Calculations on zinc-blende HgSe with DFT-LDA yield a volume of 28.3 Å³ per atom. As measured, it has a volume of 28.07 Å³/atom (diffraction).
Calculations on LiMg7 (Im-3m, #229) with PET-MAD-S 1.6 (machine-learned potential) yield a volume of 22.0 Å³ per atom.
With DFT (PBEsol), we obtain for ZrN (P6_3/mmc, #194) a volume of 12.3 Å³ per atom. In the lab, ZrN (Fm-3m) shows a volume of 11.99 Å³/atom (diffraction).
Calculations on MoSe3 (P4/ncc, #130) with GFN1-xTB (tight binding) yield a volume of 26.7 Å³ per atom.
With MACE-MPA-0 (machine-learned potential), we obtain for Ba2HfZrO6 (P4/mmm, #123) a volume of 15.1 Å³ per atom.
With DFT (PBEsol), we obtain for CdMg2ZnO4 (Amm2) a volume of 13.5 Å³ per atom.
Calculations on BaTa2O6 (Pbam, #55) with DFT (PBE) yield a volume of 14.3 Å³ per atom.
With MACE-MPA-0 (machine-learned potential), we obtain for ordered Al1.5In0.5S3 (R3, #146) a volume of 18.7 Å³ per atom.
Calculations on Cd4MgZn3Se3Te5 (Pm, #6) with DFT (PBEsol) yield a volume of 29.3 Å³ per atom.
Calculations on Sn2SiGeSe8 (P-1, #2) with MACE-MPA-0 (machine-learned potential) yield a volume of 26.1 Å³ per atom.
Calculations on ordered Hf0.75Ti0.25O2 (I-42m, #121) with PET-OMat-S+D3(BJ) (machine-learned potential) yield a volume of 10.9 Å³ per atom.
With DFT (PBE), we obtain for InGa2As3 (Imm2, #44) a volume of 25.9 Å³ per atom.
With PET-OMat-S (machine-learned potential), we obtain for chalcopyrite CuInS2 (I-42d, #122) a volume of 21.7 Å³ per atom. In the lab, CuInS2 (I-42d) shows a volume of 21.20 Å³/atom (diffraction).
Calculations on In2Te3 (R-3m, #166) with vdW-DF-cx yield a volume of 30.9 Å³ per atom. In experiments on In2Te3 (F-43m), the volume is 35.18 Å³/atom (diffraction).
Calculations on 2H-SiC (P63mc) with PET-MAD-S 1.6 (machine-learned potential) yield a volume of 10.4 Å³ per atom. When SiC (P63mc) is measured, the volume is 10.34 Å³/atom (diffraction).
With PET-OMat-S (machine-learned potential), we obtain for Ge2Sb2S5 (Cm, #8) a volume of 24.4 Å³ per atom.
Calculations on CoAgCu2 (P4/mmm, #123) with DFT (PBE) yield a volume of 13.3 Å³ per atom.
Calculations on Cu4TiS4 (I-42m, #121) with PET-OMAD-S+D3(BJ) (machine-learned potential) yield a volume of 16.0 Å³ per atom.
With DFT (PBEsol), we obtain for In4B4N4AsP3 (P3m1, #156) a volume of 14.0 Å³ per atom.
Calculations on Ti2ZrNbGe2Si6 (C222, #21) with DFT (PBE) yield a volume of 15.5 Å³ per atom.
Calculations on LiAgF2 (P6_3/mmc, #194) with PET-MAD-S 1.6 (machine-learned potential) yield a volume of 11.0 Å³ per atom.
With MACE-MPA-0 (machine-learned potential), we obtain for Pb2Si2GeC3 (Fmm2, #42) a volume of 16.6 Å³ per atom.
Calculations on Fe5Pt3Ni4 (Pm, #6) with PET-OMat-S (machine-learned potential) yield a volume of 12.6 Å³ per atom.
Calculations on CsCl-type ThP with r²SCAN+D4 yield a volume of 22.3 Å³ per atom. In experiments on ThP (Fm-3m), the volume is 24.62 Å³/atom (diffraction).
With DFT (r2SCAN), we obtain for ScInGe2O7 (C2, #5) a volume of 12.7 Å³ per atom.
With WC, we obtain for rutile NiF2 (P4_2/mnm, #136) (remark: doubtful) a volume of 10.7 Å³ per atom. Measurements on NiF2 (P42/mnm) find a volume of 11.11 Å³/atom (diffraction).
With MACE-MPA-0 (machine-learned potential), we obtain for Hf2TiN3 (Immm, #71) a volume of 11.1 Å³ per atom.
Calculations on RuNiSi (P-62m) with PET-OMat-S (machine-learned potential) yield a volume of 12.5 Å³ per atom.
With PET-OMat-S (machine-learned potential), we obtain for Hf4N3 (I4/mmm, #139) a volume of 13.3 Å³ per atom.
Calculations on NaPdPb (Fmmm, #69) with PET-OMat-S (machine-learned potential) yield a volume of 23.0 Å³ per atom.
Calculations on VO2(B) with DFT (PBE) yield a volume of 11.4 Å³ per atom. Experimentally, it has a volume of 11.42 Å³/atom (diffraction).
With Stillinger-Weber (force field), we obtain for wurtzite ZnS a volume of 19.7 Å³ per atom. Experimentally, it has a volume of 19.81 Å³/atom (diffraction).